DFT results

formula & space group & system & functional & remark & result & measured \\
\hline
cadmoselite (CdSe) & - & - & DFT (PBE) & - & theoretical band gap 0.53 eV & band gap = 1.8 eV (hexagonal) \\
ZrGeO4 & P-4m2 & at 3 GPa & MACE-MPA-0 (machine-learned potential) & - & cell volume per atom 10.8 Å^3/atom & ZrGeO4 (I41/a) at ambient pressure: volume = 10.41 Å³/atom (diffraction) \\
tetragonal Ba$_{2}$ScTaO$_{6}$ & P4/mmm, no. 123 & - & DFT (PBE) & doubtful & average electron effective mass 0.46 mₑ & - \\
NbO$_{2}$ & - & freestanding sheet & DFT (PBE) & - & workfunction 5.38 eV & - \\
cubic NiIn$_{2}$ & Fm$\bar{3}$m, no. 225 & - & DFT (PBEsol) & - & lowest optical phonon frequency at Γ (imaginary shown as negative) 140.6 cm^-1 & - \\
trigonal ZrV$_{5}$CN$_{5}$ & P3m1, no. 156 & (0001) in-plane biaxial strain of +2% & AM05 & - & N(E) within ~0.4 eV of E$_{F}$ 0.503 states/eV per atom & - \\
rhombohedral SrNi$_{3}$VO$_{8}$ & R$\bar{3}$m, no. 166 & - & PBE+U & - & net magnetic moment μ 0.23 μB/atom & - \\
tetragonal Si$_{2}$CGe & I$\bar{4}$2d, no. 122 & (001) in-plane biaxial strain of -1% & PBE0@PBE & - & theoretical smallest valence-to-conduction band gap at the same k-point 1.833 eV & - \\